Simulation summary

ilmenite-type calcium stannate (-3% [112̄0] uniaxial strain) was studied in CAM-B3LYP, where its volume equals 13.2 Å³/atom. Experimentally, unstrained CaSnO3 (R-3) has a volume of 13.29 Å³/atom (diffraction).
Within PET-OMAD-S+D3(BJ) (machine-learned potential), CuNbO₃ in C2/m, no. 12 (under biaxial strain of +2.4% in the (001) plane) is found to have a volume of 13.3 Å³/atom. Experimentally, unstrained CuNbO3 (C2/m) has a volume of 13.54 Å³/atom (diffraction).